At the HSE06 level, WRh3 (P63/mmc) shows a volume of 13.8 Å³ per atom. In experiments on it, the volume is 14.00 Å³/atom (diffraction).
According to r²SCAN, Mn4Pt5 (I4/mmm) (remark: not the ground state) has a volume of 15.1 Å³ per atom.